Crystal & Functional & Polycrystalline shear modulus in the Voigt-Reuss-Hill approximation [GPa] & Polycrystalline Young's modulus (Hill) [GPa] & c$_{11}$ [GPa] & c$_{12}$ [GPa] & c$_{44}$ [GPa] & ν$_{VRH}$ & experiment \\
\hline
perovskite TaKO$_{3}$ & PET-MAD-S 1.6 (machine-learned potential) & 117.8 & 290.5 & 394.4 & 75.38 & 95.93 & 0.234 & shear modulus = 124 GPa, Young's modulus = 316 GPa, C11 = 431 GPa (cubic, single crystal, 298 K), C12 = 102.7 GPa (cubic perovskite, single crystal, Brillouin scattering), C44 = 109 GPa (cubic, single crystal, 298 K), Poisson's ratio = 0.27 \\